At the HSE level, neutral Vac_In (site 2 of 2) in In2YCsBr6 (R3) (supercell size: 30 atoms) shows a calculated widest gap near the Fermi level of 2.093 eV, a calculated gap between filled and empty levels of 1.018 eV, a net spin moment of the cell of 1 μB and a largest spin moment on one atom of 0.380 μB. According to B1WC, β-B3Si has a calculated widest gap near the Fermi level of 2.218 eV and a calculated gap between filled and empty levels of 2.218 eV. As measured, it has a band gap of 2.0 eV (diffuse reflectance). At the HSE level, neutral Ge_Si in SnSiGe2 (Pmc21) (supercell size: 32 atoms) shows a calculated widest gap near the Fermi level of 0.331 eV and a calculated gap between filled and empty levels of 0.331 eV. According to mBJ, Sb substituting for N (site 2 of 2) in β-Ge3N4 (P63/m) (1 in 16) has a calculated widest gap near the Fermi level of 1.259 eV. According to HSE, Sb substituting for Ga in zinc-blende GaN (F-43m) (1 in 16) has a calculated widest gap near the Fermi level of 1.785 eV and a calculated gap between filled and empty levels of 1.308 eV. In the lab, undoped GaN (zincblende, F-43m) shows a band gap of 3.3 eV (0 K, direct). At the rVV10+U level, scheelite-type BaWO4 (I41/a) shows a calculated widest gap near the Fermi level of 4.696 eV and a calculated gap between filled and empty levels of 4.696 eV. At the GGA-PBEsol level, Ge_Ta in Ta2MgO6 (P42/mnm) (1 in every 8 substituted) shows a calculated widest gap near the Fermi level of 3.081 eV and a calculated gap between filled and empty levels of 0.000 eV. Measurements on undoped Ta2MgO6 (P42/mnm) find a band gap of 4.28 eV (absorption edge in optical transmission). At the HSE level, MnSb4Se7 (C2/m) (remark: not the ground state) shows a calculated widest gap near the Fermi level of 0.778 eV, a calculated gap between filled and empty levels of 0.778 eV and a largest spin moment on one atom of 4.583 μB. According to HSE, Cd_Cu in CuKS (Pnma) (1 in every 8 substituted) has a calculated widest gap near the Fermi level of 1.658 eV, a calculated gap between filled and empty levels of 0.602 eV, a net spin moment of the cell of 1 μB and a largest spin moment on one atom of 0.162 μB. According to DD-r²SCANH, neutral Zr_Sn (site 3 of 4) in Sn4ZrS4Se6 (P3m1) (supercell size: 45 atoms) has a calculated widest gap near the Fermi level of 1.238 eV and a calculated gap between filled and empty levels of 1.238 eV. At the HSE level, I substituting for Se (6-fold site) in a sheet of Bi2Se2Te (1 in 14) shows a calculated widest gap near the Fermi level of 1.298 eV and a calculated gap between filled and empty levels of 0.000 eV. At the r²SCAN+rVV10 level, In2Sc3YN6 (Amm2) shows a calculated widest gap near the Fermi level of 1.199 eV and a calculated gap between filled and empty levels of 1.199 eV.